MgAl2S4 in Fd-3m, neutral Mg vacancy, 28-atom cell by DFT (PBEsol) (remark: doubtful: the moment doesn't fit the electron count, so bands are partly filled on this k-mesh) → theoretical widest gap near the Fermi level 2.158 eV, theoretical gap between filled and empty levels 0.000 eV [experimental value: MgAl2S4 (Pnma): optical gap = 4.33 eV (at 13 K, by optical absorption, on a single crystal)]